RbO3Br (R3m) (on the lattice of CsO3Br) was studied in DFT (PBEsol) (remark: doubtful), where its harmonic mean of the directional hole effective masses equals 4.663 m_e. Within DFT (PBE), rock-salt LaSe (Fm-3m) is found to have a density of states N(E) averaged over approximately EF ± 0.2 eV of 0.643 states/eV per atom, a Fermi velocity averaged over the Fermi surface of 6.410 10⁵ m/s, a GH of 32.16 GPa, a modulus of elasticity (Hill average) of 83.58 GPa, an elastic modulus C11 of 169.9 GPa and an elastic modulus C12 of 19.14 GPa. ordered GaSe₀.₅S₀.₅ (Pmn2₁) was studied in MACE-MPA-0 (machine-learned potential), where its volume equals 25.7 Å3/atom. BaSrDyTaO₆ (F-43m) was studied in DFT (PBE), where its density of states N(E) averaged over approximately EF ± 0.2 eV equals 0.748 states/eV per atom, its degree of spin polarisation around EF equals -100 % and its largest local magnetic moment (spin contribution) equals 4.821 Bohr magnetons. Within EAM (force field), TaCo₃ (R-3m) (-1.2% biaxial strain parallel to (0001)) is found to have a strain-induced change in total energy of 4.445 meV per atom and an average in-plane stress (tensile positive) of -4.996 GPa. Within HSE06 hybrid DFT, lithium niobate-type magnesium metatitanate is found to have a computed direct gap Eg,dir of 5.348 eV. Experiment gives MgTiO3 (R-3) a band gap of 3.7 eV (298 K). BaCuRuAs2 (I-4m2) was studied in DFT (PBE), where its enthalpy of formation equals -0.49 eV/atom. Within DFT (PBE), SrB6 (Pm-3m) (on the lattice of LaB6) is found to have an avg. NN distance rNN of 1.878 Å and a Sr-site bond length averaged over the 24 nearest neighbours of 3.055 Å. Pt₂NiAg₂Cu₇ (Pmmm) (P = 8 GPa) was studied in MACE-MPA-0 (machine-learned potential), where its volume equals 12.9 Å3/atom. GeSSe (Cc) ([001] axis strained uniaxially by -3%) was studied in DFT (PBEsol), where its strain-induced change in total energy equals 2.771 meV per atom and its tension-positive uniaxial stress equals -1.129 GPa. Within HSE06@PBE, MgGa₂S₂Se₂ (C2) (+1.5% biaxial strain parallel to (001)) is found to have a computed direct gap Eg,dir of 3.189 eV. Mo5B6 (Cmmm) (+3% biaxial strain in the (001) plane) was studied in DFT (PBEsol) (remark: doubtful: the average over energy may be far from the value at the Fermi level itself, and can even change the other way), where its density of states N(E) averaged over approximately EF ± 0.4 eV equals 0.413 states/eV per atom. InCo₃BiS₂ (R-3m) was studied in MACE-MPA-0 (machine-learned potential), where its compression modulus equals 86 GPa. Within LDA (VWN), HfTiCr₂N₄ (P2/m) is found to have a density of states N(E) averaged over approximately EF ± 0.2 eV of 0.301 states/eV per atom, a degree of spin polarisation around EF of -45.75 % and a largest local magnetic moment (spin contribution) of 2.027 Bohr magnetons. Within DFT (PBE), ordered Ga₀.₅Al₀.₅Bi (P3m1) ([0001] axis strained uniaxially by -2.4%) is found to have a computed band gap of 0.00 eV. face-centered cubic palladium was studied in DFT-LDA, where its volume equals 14.1 Å3/atom. When it is measured, the volume is 14.71 Å³/atom (diffraction). A sheet of WS2 (+1.6% uniaxial strain in its plane, at right angles to a shortest lattice vector) was studied in HSE06@PBE, where its conduction band minimum below the vacuum level equals 3.68 eV. ordered Cr₂S₁.₅Se₁.₅ (R3) ([0001] axis strained uniaxially by -0.8%) was studied in DFT (PBEsol) (remark: doubtful: the gap is so narrow that the bands may be inverted), where its harmonic mean of the directional hole effective masses equals 0.334 m_e. LiI (Fm-3m) (-3% biaxial strain in the (001) plane) was studied in DFT (PBEsol), where its theoretical density equals 4.510 g/cm3, its avg. NN distance rNN equals 2.863 Å, its minimum distance from Li to its nearest neighbors equals 2.863 Å, its maximum first-shell Li–neighbour separation r_max equals 3.006 Å and its lattice strain perpendicular to the (001) planes equals 1.872 %. When unstrained LiI (Fm-3m) is measured, the density is 4.06 g/cm³ (activated scintillator). Within r2SCAN meta-GGA, ordered Si₀.₅Ge₀.₅ (C2/c) is found to have a length of lattice vector a of 7.845 Å, a lattice constant b of 7.845 Å, a length of lattice vector c of 6.790 Å, a theoretical density of 3.920 g/cm3, an avg. NN distance rNN of 2.378 Å and a cell angle beta (conventional cell) of 125.2 °. Within DFT (PBE), Ni13Ga8Ge (C2/m) is found to have a magnetic moment per atom of 0.00 μ_B/atom. MoSeTe (P-6m2) (-1% biaxial strain parallel to (0001)) was studied in DFT-LDA (remark: doubtful: the gap is so narrow that the bands may be crossed or inverted), where its computed band gap equals 0.10 eV. Within PBE+D3(BJ), AlB₇N₈ (P-6m2) (P = 3 GPa) is found to have a conduction-band effective mass of 0.54 m_e. Li2Cu2SnS4 (I-42m) was studied in DFT (PBEsol) (remark: doubtful: it includes the strain energy of another functional's geometry), where its enthalpy of formation equals -0.51 eV/atom. Within DFT (PBEsol), Sr2HfMnO6 (I4/m) (remark: doubtful) is found to have a conduction-band effective mass of 0.87 m_e. Li₂SnWS₆ (R3) was studied in rSCAN (remark: doubtful: it includes the strain energy of another functional's geometry), where its enthalpy of formation equals -0.75 eV/atom. Within DFT (PBE), Mn₂Co₄TlGa (R-3m) is found to have a volume of 12.8 Å3/atom. Within PBE+U, Mg9Gd2Os4Zn8 (I-42m) is found to have a magnetic moment per atom of 0.65 μ_B/atom. Within r2SCAN meta-GGA, YLi₃ (Fm-3m) (remark: without LO-TO splitting) is found to have a highest-frequency Γ mode without LO–TO splitting of 323 cm⁻¹. Within GW (G₀W₀@LDA), cubic perovskite BTO is found to have a computed band gap of 3.00 eV. Measurements on it find a band gap of 3.41 eV (thermal gap from high-temperature equilibrium conductivity (above 600 C), conductivity minimum vs PO2). Within r2SCAN meta-GGA, In₂TeN (R-3m) is found to have an enthalpy of formation of 0.20 eV/atom. Ga₂AlN₃ (I-4m2) was studied in HSE06@PBE, where its computed band gap equals 3.77 eV. Experiment gives Ga2AlN3 (alloy, P63mc) a band gap of 4.09 eV (film, photoluminescence peak).